Computed values

evGW0@r²SCAN predicts that chalcopyrite ZnSnN2 (P = 2.5 GPa) has a computed band gap of 1.03 eV.

PBEsol gives Na2 P1 Se4 Tl1 [I-42m] a formation energy of -0.56 eV per atom.

rSCAN predicts that CaV2O6 [C2/m] (remark: doubtful: it includes the strain energy of another functional's geometry) has a formation energy of -2.82 eV per atom. Experiment gives CaV2O6 (C2/m) a formation enthalpy of -2329 kJ/mol (298 K, Kubaschewski's thermochemical tables).

HSE06 gives Cs3 H1 O4 Se1 [P-43m] (remark: without LO-TO splitting) a highest zone-center phonon of 870 cm⁻¹.

PET-MAD-S 1.6 (machine-learned potential) gives Ag1 B1 Te2 [C2/m] a formation energy of 0.06 eV per atom.

r2SCAN predicts that Al1 As3 In4 Sb2 [R3m] ((0001)-plane biaxial strain: -0.75%) (remark: without LO-TO splitting) has a highest zone-center phonon of 319 cm⁻¹.

HSE06+D3(BJ) gives Li3 O4 P1 [P-3m1] a computed band gap of 7.55 eV. In the lab, Li3 O4 P1 (γ, Pnma) shows a band gap of 8.0 eV (single crystal).

PBEsol gives LaCuPdIn [R3m] (on the lattice of LaPtPdIn) a resistivity times mean free path, ρλ (in the basal plane) of 9.795 10⁻¹⁶ Ω m² and a resistivity times mean free path, ρλ (along c) of 20.90 10⁻¹⁶ Ω m².

Stillinger-Weber (force field) gives Cd1 Hg3 S1 Te3 [Amm2] ((001)-plane biaxial strain: -0.8%) a volume of 31.1 Å³ per atom.

HSE06 gives yttrium iridium nickel phosphide (YIrNiP2) [I-4m2] (remark: without LO-TO splitting) a highest zone-center phonon of 414 cm⁻¹.

HSE06 gives Ga2 Ge5 La4 Si1 [C2] (remark: doubtful: the cell and its end members may not have kept one structure) an energy of mixing from La2GaSi3 and La2GaGe3 in the Imm2 structure of -0.616 meV/atom.

PBEsol+DMFT gives Hf5Co intermetallic [P4/mmm] a largest lasting moment of a d shell in the paramagnet of 0.422 μB, a largest instantaneous moment of a d shell of 1.472 μB and a mass enhancement of the quasiparticles of 1.183.

PBEsol gives tin silicide (SnSi11) [P-4m2] a shear modulus (Hill average) of 55.32 GPa, a Young's modulus (Hill average) of 137.0 GPa, an elastic constant C11 of 167.3 GPa, an elastic constant C12 of 36.27 GPa and an elastic constant C13 of 58.77 GPa.

HSE06 gives Re1 Se1 Te3 Ti1 [P3m1] (remark: doubtful) a largest spin moment on one atom of 0.127 μB.

rVV10 predicts that ordered Sn0.25Ge0.75S2 [C2/m] (constrained to the SnPt3S8 lattice) has a lowest optical phonon at the zone centre (negative if imaginary) of 44.91 cm⁻¹.

MACE-MPA-0 (machine-learned potential) predicts that As1 Ba1 Ge1 Rh2 [I4mm] (biaxially strained by +3% in the (001) plane, cell otherwise fixed) (remark: without LO-TO splitting) has a highest zone-center phonon of 205 cm⁻¹.

HSE06+D3 gives ordered GaTe0.5S0.5 [P6_3mc] ((0001)-plane biaxial strain: +0.8%) a computed band gap of 1.50 eV.

PBEsol+D3(BJ) gives Na2CdCl4 [Cmmm] a lowest optical phonon at the zone centre (negative if imaginary) of 61.62 cm⁻¹, a mean electronic relative permittivity of 2.895 and a long-wavelength refractive index (mean over directions) of 1.702.

r2SCAN predicts that ScTiFeRe3 intermetallic [R3m] has a magnetic moment of 0.44 μB per atom.

LDA gives Hg1 Mg2 Se3 Te1 Zn1 [Pmm2] an electron effective mass of 0.10 electron masses.

r2SCAN gives Ca3AlN [Pm-3m] (on the lattice of Ca3GaN) a mean distance to the nearest neighbour of 2.626 Å and a mean distance from the Al site to its 12 nearest neighbours of 3.430 Å.

r2SCAN predicts that NbZr2C [Cmcm] (+3% biaxial strain in the (010) plane, other dimensions held) has a lowest optical phonon at the zone centre (negative if imaginary) of -82.91 cm⁻¹.

GLLB-SC predicts that indium aluminum nitride (InAl2N3) [P3m1] has a computed smallest direct gap of 2.353 eV.

r2SCAN gives SrAg2Ga intermetallic [R-3m] (uniaxial [1-100] strain of +1.6%) a density of states within about 0.2 eV of the Fermi level of 0.470 states/eV per atom, a mean Fermi velocity of 7.016 10⁵ m/s, an energy relative to the unstrained cell of 1.438 meV/atom and a uniaxial stress, positive in tension of 1.226 GPa.